Formula	Space group	Case	Method	Remark	Result	experimental value
CaRhCoP2	#119	-	r²SCAN	-	total magnetic moment per atom 0.24 μB per atom	-
Ni3AgCu4In4	#156	-	GGA-PBEsol	-	V/N 14.6 Å³/atom	-
cubic AgTaO3	-	in the KTaO3 lattice	LDA	-	single-crystal elastic constant C44 58.39 GPa; Poisson's ratio (Hill) 0.314; speed of sound (longitudinal, polycrystalline) 6.062 km s⁻¹; polycrystalline transverse sound velocity 3.157 km s⁻¹; Debye temperature from elastic constants 456.6 K	-
MnGeF6	P-1	-	PBEsol+U	-	maximum spin magnetic moment on a single atom 4.671 Bohr magnetons	-
ordered Mg0.25Hg0.75S0.5Se0.5	#160	-	r²SCAN	-	bulk modulus B 54 GPa	-
TlBiS2	#160	-	r²SCAN	-	V/N 27.6 Å³/atom	TlBiS2 (R-3m): volume 26.59 Å³/atom (295 K, diffraction)
Ga6AsBi5	#146	-	PET-OMAD-S (machine-learned potential)	-	single-crystal elastic constant C44 16.75 GPa; Poisson's ratio (Hill) 0.295; speed of sound (longitudinal, polycrystalline) 3.110 km s⁻¹; polycrystalline transverse sound velocity 1.677 km s⁻¹; Debye temperature from elastic constants 179.4 K	-
TeAsCl	P3m1	-	HSE06+D3	-	calculated band gap E_g 1.78 eV	-
TiO2-II	#60	-	GFN1-xTB (tight binding)	-	calculated direct band gap 2.036 eV	TiO2 (anatase, I41/amd): smallest direct gap 3.98 eV (experiment quoted from earlier work)
ScHfTaO6	#163	biaxial ε_∥ = -1.5%, (0001) plane	HSE06+BSE	-	E_B of the lowest-lying direct exciton 0.579 eV; spectral position of the lowest-energy bright exciton 4.856 eV; 589 nm refractive index with excitonic contributions included 2.248	-
V5ZnC2	#71	-	PET-OMat-S (machine-learned potential)	without LO-TO splitting	top zone-centre optical mode 627 1/cm	-
ordered AlTe0.5S0.5	#123	-	GGA-PBEsol	-	average DOS within approximately ±0.2 eV of the Fermi level 0.353 states/eV per atom; mean magnitude of the group velocity on the Fermi surface 8.424 10⁵ m/s	-